In2BP3O12 [P63/m] by r²SCAN+rVV10 -> mean atomic volume 12 A^3/atom; vs lab value: volume 12.42 Å³/atom (293 K, diffraction)
perovskite YFeO3 by HSE06+D3 -> mean atomic volume 11 A^3/atom; vs lab value: volume 11.19 Å³/atom (diffraction)
orthorhombic ZnGeN2 [Pna21, orthorhombic] by HSE06 -> mean atomic volume 11 A^3/atom; vs lab value: volume 11.40 Å³/atom (diffraction)
magnesite (MgCO3) by PBE+D3 -> mean atomic volume 9 A^3/atom; vs lab value: volume 9.29 Å³/atom (diffraction)
gamma′-Ni3Al by HSE06 -> mean atomic volume 11 A^3/atom
zircon-type LuPO4 [I41/amd] by optB88-vdW -> mean atomic volume 12 A^3/atom; vs lab value: volume 11.45 Å³/atom (diffraction)
B1 NaF by B3LYP -> mean atomic volume 13 A^3/atom; vs lab value: volume 12.44 Å³/atom (303 K, diffraction)
tetragonal Rh2VSn [I4/mmm, tetragonal] by PET-OMATPES (a learned potential that was trained on r²SCAN), at its own relaxed structure and not DFT's -> mean atomic volume 15 A^3/atom; vs lab value: volume 15.04 Å³/atom (diffraction)
cubic PrB6 [Pm-3m, cubic] by HSE06+D3 -> mean atomic volume 10 A^3/atom; vs lab value: volume 10.00 Å³/atom (diffraction)
antifluorite K2O [Fm-3m, cubic] by r²SCAN+rVV10 -> mean atomic volume 21 A^3/atom; vs lab value: volume 22.22 Å³/atom (diffraction)
lawrencite (FeCl2) [R-3m] by r2SCAN -> mean atomic volume 22 A^3/atom; vs lab value: volume 21.91 Å³/atom (diffraction)
vacancy-ordered double perovskite Cs2SnBr6 [Fm-3m] by BEEF-vdW -> mean atomic volume 41 A^3/atom
hexagonal Nd3Ni13B2 [P6/mmm, hexagonal] by vdW-DF2 -> mean atomic volume 14 A^3/atom; vs lab value: volume 13.14 Å³/atom (diffraction)
orthorhombic Ag2PdO2 [Immm, orthorhombic] by BEEF-vdW -> mean atomic volume 15 A^3/atom; vs lab value: volume 13.56 Å³/atom (diffraction)
Sc5Sn3 [P63/mcm] by PBE+D3 -> mean atomic volume 23 A^3/atom; vs lab value: volume 22.85 Å³/atom (diffraction)
trigonal BiTeI [P3m1, trigonal] by PBE -> mean atomic volume 43 A^3/atom